First-principles data

mBEEF gives neutral v(Pb) (next to 3 S and 2 Te) in monoclinic Pb₆S₄SeTe (No. 8) (36-atom host supercell) a calculated maximum bandgap in the neighbourhood of the Fermi energy of 0.995 eV and a calculated gap between the highest occupied and lowest unoccupied levels of 0.995 eV. In experiments on undoped NaTePO5 (P-1), the band gap is 3.83 eV (powder, 298 K, UV-vis-NIR diffuse reflectance). HSE06 gives F substituting for O (site 5 of 5) in NaTePO5 (P-1) (1 in 20) a calculated maximum bandgap in the neighbourhood of the Fermi energy of 2.115 eV, a calculated gap between the highest occupied and lowest unoccupied levels of 1.578 eV, a total magnetization of the cell of 1 μ_B and a highest spin moment of any atom of 0.189 μ_B. Experimentally, SnCl2 (Pnma) has a band gap of 3.9 eV. HSE06@PBE predicts that cotunnite-type SnCl2 (Pnma) has a calculated maximum bandgap in the neighbourhood of the Fermi energy of 3.919 eV and a calculated gap between the highest occupied and lowest unoccupied levels of 3.919 eV. HSE06 gives rhombohedral Ga₂Al₂BAs₅ (No. 160) a calculated maximum bandgap in the neighbourhood of the Fermi energy of 0.896 eV and a calculated gap between the highest occupied and lowest unoccupied levels of 0.896 eV. In experiments on undoped TlAsTe2 (amorphous), the optical gap is 0.62 eV (300 K). HSE06 predicts that neutral As(Te) (site 2 of 2) in rhombohedral TlAsTe₂ (No. 160) (28-atom host supercell) has a calculated maximum bandgap in the neighbourhood of the Fermi energy of 0.633 eV and a calculated gap between the highest occupied and lowest unoccupied levels of 0.000 eV. In experiments on undoped YVO4 (zircon, I41/amd), the band gap is 3.8 eV (single crystal, optical absorption and reflectance). HISS gives Sb substituting for Y in scheelite-type YVO4 (I41/a) (1 in 4) a calculated maximum bandgap in the neighbourhood of the Fermi energy of 3.703 eV and a calculated gap between the highest occupied and lowest unoccupied levels of 3.703 eV. SOGGA predicts that monoclinic ZrSnSe₄ (No. 11) has a calculated maximum bandgap in the neighbourhood of the Fermi energy of 0.382 eV and a calculated gap between the highest occupied and lowest unoccupied levels of 0.382 eV. DD-r2SCANH predicts that Al4NP3 (R3m) has a calculated maximum bandgap in the neighbourhood of the Fermi energy of 1.590 eV and a calculated gap between the highest occupied and lowest unoccupied levels of 1.590 eV. HSE06 gives neutral v(Cd) in rhombohedral K₄CdBr₆ (No. 167) (44-atom host supercell) a calculated maximum bandgap in the neighbourhood of the Fermi energy of 4.033 eV, a total magnetization of the cell of 2 μ_B and a highest spin moment of any atom of 0.216 μ_B. As measured, MoO3 (Pnma) has a band gap of 3.0 eV (orthorhombic layered). PBEsol gives α-MoO₃ (No. 62) a calculated maximum bandgap in the neighbourhood of the Fermi energy of 1.966 eV and a calculated gap between the highest occupied and lowest unoccupied levels of 1.966 eV. r2SCAN gives a neutral O vacancy in Mg2HfO4 (I41/amd) (28-atom cell) a calculated maximum bandgap in the neighbourhood of the Fermi energy of 2.681 eV and a calculated gap between the highest occupied and lowest unoccupied levels of 2.159 eV. In experiments on In0.5Ga0.5N (alloy, wurtzite, P63mc), the band gap is 1.75 eV (film, 295 K, optical absorption). HSE06 gives C(N) (site 3 of 4) in monoclinic InGaN₂ (No. 7) (on 1 of 16 sublattice sites) a calculated maximum bandgap in the neighbourhood of the Fermi energy of 1.272 eV and a calculated gap between the highest occupied and lowest unoccupied levels of 0.000 eV. RS-DDH gives Na(Li) in hexagonal LiNbO₂ (No. 194) (dopant: Na, 25%) a calculated maximum bandgap in the neighbourhood of the Fermi energy of 2.488 eV and a calculated gap between the highest occupied and lowest unoccupied levels of 2.342 eV. r2SCAN gives neutral Mn(In) in rhombohedral Mn₂InTaO₆ (No. 146) (40-atom host supercell) (remark: doubtful: the run may have ended in a false, metastable or unconverged electronic or spin state) a calculated maximum bandgap in the neighbourhood of the Fermi energy of 1.936 eV and a calculated gap between the highest occupied and lowest unoccupied levels of 0.000 eV. Experimentally, undoped BaGe2 (orthorhombic, Pnma) has a band gap of 1.0 eV. HSE06 gives Sn(Ge) (site 3 of 3) in orthorhombic BaGe₂ (on 1 of 32 sublattice sites) a calculated maximum bandgap in the neighbourhood of the Fermi energy of 0.954 eV and a calculated gap between the highest occupied and lowest unoccupied levels of 0.954 eV. HSE06 gives neutral v(Al) (next to 4 As) in orthorhombic Al₆PAs₅ (No. 21) (48-atom host supercell) a calculated maximum bandgap in the neighbourhood of the Fermi energy of 0.967 eV, a calculated gap between the highest occupied and lowest unoccupied levels of 0.706 eV, a total magnetization of the cell of 3 μ_B and a highest spin moment of any atom of 0.352 μ_B. DD-r2SCANH gives Ga(Al) (next to 3 P and 1 Si) in trigonal AlSiP (No. 156) (on 1 of 18 sublattice sites) a calculated maximum bandgap in the neighbourhood of the Fermi energy of 1.803 eV and a calculated gap between the highest occupied and lowest unoccupied levels of 1.803 eV. Experiment gives CuGaSe2 (I-42d) a band gap of 1.68 eV (bulk). HSE06 gives chalcopyrite CuGaSe2 (I-42d) a calculated maximum bandgap in the neighbourhood of the Fermi energy of 1.448 eV and a calculated gap between the highest occupied and lowest unoccupied levels of 1.448 eV. LDA predicts that orthorhombic CsLaCdTe₃ (No. 63) has a calculated maximum bandgap in the neighbourhood of the Fermi energy of 1.519 eV and a calculated gap between the highest occupied and lowest unoccupied levels of 1.519 eV. HSE06@PBE predicts that monoclinic Ge₃SSeTe (No. 8) has a calculated maximum bandgap in the neighbourhood of the Fermi energy of 0.583 eV and a calculated gap between the highest occupied and lowest unoccupied levels of 0.583 eV. GFN1-xTB (tight binding) predicts that tetragonal B₃N₂As (No. 119) has a calculated maximum bandgap in the neighbourhood of the Fermi energy of 3.180 eV and a calculated gap between the highest occupied and lowest unoccupied levels of 3.180 eV. GW (G0W0@r2SCAN) predicts that monoclinic AgCd₂GaS₂Se₂ (No. 8) has a calculated maximum bandgap in the neighbourhood of the Fermi energy of 0.786 eV and a calculated gap between the highest occupied and lowest unoccupied levels of 0.786 eV. LC-ωPBE gives rhombohedral KNa₂BiBr₆ (No. 146) a calculated maximum bandgap in the neighbourhood of the Fermi energy of 9.151 eV and a calculated gap between the highest occupied and lowest unoccupied levels of 9.151 eV. AM05 predicts that Ge(N) (6-fold site) in wurtsalt ZnZrN₂ (on 1 of 18 sublattice sites) (remark: doubtful) has a calculated maximum bandgap in the neighbourhood of the Fermi energy of 0.809 eV. HSE06 predicts that Al substituting for Hg in BeHgS2 (R3m) (1 in 13) has a calculated maximum bandgap in the neighbourhood of the Fermi energy of 1.831 eV and a calculated gap between the highest occupied and lowest unoccupied levels of 0.000 eV. r2SCAN+rVV10 predicts that Bi(Te) (site 4 of 4) in rhombohedral Ge₄Sb₂Te₇ (on 1 of 28 sublattice sites) has a calculated maximum bandgap in the neighbourhood of the Fermi energy of 0.316 eV and a calculated gap between the highest occupied and lowest unoccupied levels of 0.000 eV. When GaSe (R3m) is measured, the band gap is 2.0 eV. HSE06 gives γ-GaSe a calculated maximum bandgap in the neighbourhood of the Fermi energy of 1.853 eV and a calculated gap between the highest occupied and lowest unoccupied levels of 1.853 eV. r2SCAN predicts that Ga(Cd) in hexagonal LiCdBO₃ (on 1 of 6 sublattice sites) has a calculated maximum bandgap in the neighbourhood of the Fermi energy of 2.518 eV and a calculated gap between the highest occupied and lowest unoccupied levels of 0.000 eV. rVV10 gives As(S) (site 4 of 6) in trigonal HfSnS₃Se (No. 156) (on 1 of 18 sublattice sites) a calculated maximum bandgap in the neighbourhood of the Fermi energy of 0.519 eV and a calculated gap between the highest occupied and lowest unoccupied levels of 0.000 eV. HSE06 predicts that neutral v(Hg) (site 1 of 2) in monoclinic HgZn₂Te₃ (No. 8) (36-atom host supercell) (remark: doubtful: the k-mesh, or the interpolation on it, may be too coarse) has a calculated maximum bandgap in the neighbourhood of the Fermi energy of 1.116 eV, a total magnetization of the cell of 2 μ_B and a highest spin moment of any atom of 0.188 μ_B. HSE06 gives Se substituting for Sb (site 7 of 7) in In4Al3Sb7 (Cm) (1 in 21) (remark: doubtful: the cell, or its vacuum, may be too small for this result) a calculated maximum bandgap in the neighbourhood of the Fermi energy of 0.436 eV. When BaAl2O4 (P63) is measured, the optical gap is 6.5 eV (roughly, at 10 K, by ultraviolet excitation spectroscopy, on a powder). AM05 gives paraelectric BaAl₂O₄ a calculated maximum bandgap in the neighbourhood of the Fermi energy of 4.141 eV and a calculated gap between the highest occupied and lowest unoccupied levels of 4.141 eV.